{"compound": "SrCeN2", "space_group": "R-3m, no. 166", "method": "DFT (r2SCAN)", "calculated least direct gap [eV]": 1.53}
{"compound": "Mn3GeS4", "space_group": "Pm-3m, no. 221", "method": "hybrid DFT (HSE06)", "calculated least direct gap [eV]": 0.33}
{"compound": "2H-MoSe2", "space_group": "P63/mmc, no. 194", "method": "hybrid DFT (HSE06)", "calculated least direct gap [eV]": 1.81, "lab value": "smallest direct gap 1.6 eV (2H)"}
{"compound": "Zn2P2S6", "space_group": "C2/m, no. 12", "method": "hybrid DFT (HSE06)", "calculated least direct gap [eV]": 3.57}
{"compound": "Re3BeAlSi4", "space_group": "Cm, no. 8", "method": "DFT (r2SCAN)", "calculated least direct gap [eV]": 0.44}
{"compound": "CaGeI4", "space_group": "Pmma", "method": "hybrid DFT (HSE06)", "calculated least direct gap [eV]": 1.60}
{"compound": "NaBiS2", "space_group": "R-3m, no. 166", "method": "hybrid DFT (HSE06)", "calculated least direct gap [eV]": 2.25, "lab value": "NaBiS2 (alloy, Fm-3m): band gap 1.4 eV (nanostructure, optical absorption)"}
{"compound": "spinel CdAl2Se4", "method": "hybrid DFT (HSE06)", "calculated least direct gap [eV]": 2.44, "lab value": "CdAl2Se4 (I-4): band gap 3.08 eV (13 K, optical energy gap)"}
{"compound": "KSbS2", "space_group": "C2/c", "method": "hybrid DFT (HSE06)", "calculated least direct gap [eV]": 2.25, "lab value": "band gap 1.67 eV (polycrystal, 300 K, database entry flagged as not calculated)"}
{"compound": "TaPtIn", "space_group": "F-43m, no. 216", "method": "hybrid DFT (HSE06)", "calculated least direct gap [eV]": 1.48}
{"compound": "NaBiF4", "space_group": "I41/a, no. 88", "method": "DFT (r2SCAN)", "calculated least direct gap [eV]": 5.35}
{"compound": "WMo2Te6", "space_group": "P-6m2, no. 187", "method": "optB88-vdW", "calculated least direct gap [eV]": 0.90}
{"compound": "Ba3CaMoO7", "space_group": "P21, no. 4", "method": "hybrid DFT (HSE06)", "calculated least direct gap [eV]": 3.44}
{"compound": "RbLaS2", "space_group": "R-3m, no. 166", "method": "DFT (r2SCAN)", "calculated least direct gap [eV]": 3.22}
{"compound": "MgGeN2", "space_group": "I-42d, no. 122", "method": "hybrid DFT (HSE06)", "calculated least direct gap [eV]": 4.00, "density [g/cm³]": 4.44, "energy above competing phases [meV/atom]": 29, "lab value": "MgGeN2 (Pna21): band gap 4.28 eV (film, optical transmittance), density 4.41 g/cm³ (X-ray density, X-ray powder diffraction)"}
{"compound": "SnCO3", "space_group": "R3m, no. 160", "method": "hybrid DFT (HSE06)", "calculated least direct gap [eV]": 4.41, "calculated band gap with spin-orbit coupling [eV]": 4.22}
{"compound": "Ba2PtS3", "space_group": "Immm", "method": "hybrid DFT (HSE06)", "calculated least direct gap [eV]": 0.46}
{"compound": "Rb2Hg3Cl4", "space_group": "I4/mmm, no. 139", "method": "DFT (r2SCAN)", "calculated least direct gap [eV]": 1.60}
{"compound": "KC2O3F3", "space_group": "Pm, no. 6", "method": "hybrid DFT (HSE06)", "calculated least direct gap [eV]": 7.88}
{"compound": "Sn3O2(OH)2", "space_group": "P-421c", "method": "hybrid DFT (HSE06)", "calculated least direct gap [eV]": 3.03}
{"compound": "NaNO", "space_group": "P-1, no. 2", "method": "hybrid DFT (HSE06)", "calculated least direct gap [eV]": 3.84}
{"compound": "BaI2·2H2O", "space_group": "C2/c", "method": "hybrid DFT (HSE06)", "calculated least direct gap [eV]": 4.85}
{"compound": "NaAs", "space_group": "P212121, no. 19", "method": "hybrid DFT (HSE06)", "calculated least direct gap [eV]": 1.20}
{"compound": "Zn2Pt3O8", "space_group": "C2/m, no. 12", "method": "DFT (r2SCAN)", "calculated least direct gap [eV]": 1.50}
{"compound": "SrSnP2Se6", "space_group": "P21, no. 4", "method": "hybrid DFT (HSE06)", "calculated least direct gap [eV]": 2.76}
{"compound": "SnSiF6", "space_group": "P3, no. 143", "method": "hybrid DFT (HSE06)", "calculated least direct gap [eV]": 6.43, "calculated band gap with spin-orbit coupling [eV]": 6.18}
{"compound": "Cs2BiReO6", "space_group": "R3m", "method": "hybrid DFT (HSE06)", "calculated least direct gap [eV]": 3.46}
{"compound": "LiZnSbO4", "space_group": "Imma, no. 74", "method": "hybrid DFT (HSE06)", "calculated least direct gap [eV]": 3.41}
{"compound": "marcasite-type RuSb2", "method": "hybrid DFT (HSE06)", "calculated least direct gap [eV]": 0.90, "lab value": "smallest direct gap 0.79 eV (orthorhombic marcasite-type, single crystal, along c, infrared reflectivity)"}
{"compound": "CsH", "space_group": "P-6m2, no. 187", "method": "hybrid DFT (HSE06)", "calculated least direct gap [eV]": 3.58, "lab value": "CsH (Fm-3m): band gap 4.4 eV (at zero pressure)"}
{"compound": "RbCdSb", "space_group": "P213, no. 198", "method": "hybrid DFT (HSE06)", "calculated least direct gap [eV]": 1.41}
{"compound": "CrSBr", "space_group": "P42/mmc, no. 131", "method": "hybrid DFT (HSE06)", "calculated least direct gap [eV]": 1.39, "lab value": "CrSBr (Pmmn): band gap 1.5 eV (single crystal, direct, approximate value)"}